Simulation summary

Calculations on BaPd$_{2}$PAs in P4/mmm with DFT (PBEsol) yield a volume per atom of 20.8 Å³/atom.
Calculations on Y3Ni6Al2 in Im-3m with DFT (PBE) yield a volume per atom of 16.1 Å³/atom. Experiment gives it a volume of 16.10 Å³/atom (diffraction).
With DFT (PBEsol), we obtain for Mo$_{2}$Ti$_{2}$Si$_{3}$Ge in Pm (-1% isotropic strain within the (001) plane) a volume per atom of 14.7 Å³/atom.
Calculations on rock-salt GaAs with rSCAN yield a volume per atom of 18.9 Å³/atom. Experimentally, GaAs (F-43m) has a volume of 22.59 Å³/atom (diffraction).
Calculations on tin palladium selenide (SnPdSe$_{4}$) in P2/m with vdW-DF (remark: doubtful: it relaxed to a cell whose proportions differ from the given one's by over 8%) yield a volume per atom of 26.8 Å³/atom.
With DFT (PBEsol), we obtain for intermetallic CuIn in P$\bar{6}$m2 a volume per atom of 17.1 Å³/atom.
Calculations on yttrium oxide (Y$_{2}$O$_{3}$) in P6/mmm with MACE-MPA-0 (machine-learned potential) yield a volume per atom of 19.1 Å³/atom. In experiments on Y2O3 (Ia-3), the volume is 14.87 Å³/atom (diffraction).
Calculations on CuPtNiGa in F-43m with SevenNet-l3i5 (machine-learned potential) yield a volume per atom of 13.3 Å³/atom.
Calculations on yttrium aluminum arsenide (Y$_{3}$AlAs$_{4}$) in P3m1 (pressure: 8 GPa) with PET-OMAD-S (machine-learned potential) (remark: doubtful: the cell's symmetry or starting geometry may have kept it from a lower structure) yield a volume per atom of 25.0 Å³/atom.
With MACE-MPA-0 (machine-learned potential), we obtain for Co2Ni5Al7 in P2/m (-1.2% biaxial strain in the (010) plane) a volume per atom of 11.8 Å³/atom.
With rev-vdW-DF2, we obtain for In2Ga3AlSb6 in P3m1 (+1% biaxial strain in the (0001) plane) a volume per atom of 32.1 Å³/atom.
Calculations on Mg2ZnO3 in Pmmm with vdW-DF-C09 yield a volume per atom of 9.6 Å³/atom.